hexagonal CrH: theory against experiment

Lattice constant a. Calculations give 2.643 Å with AM05, 2.676 Å with BEEF-vdW, 2.738 Å with MS2, 2.923 Å with PBE0, 2.814 Å with r2SCAN meta-GGA, 2.645 Å with PBE+D3, 2.95 Å with B3LYP, 2.674 Å with DFT (PBE), 2.624 Å with DFT-LDA, 2.645 Å with DFT (PBEsol), 2.659 Å with optB86b-vdW, 2.799 Å with r2SCAN+rVV10, 2.924 Å with HSE06 hybrid DFT and 2.906 Å with r2SCANh. In the lab it is 2.719 Å (powder, 8 K, neutron diffraction) and 2.727 Å (hcp).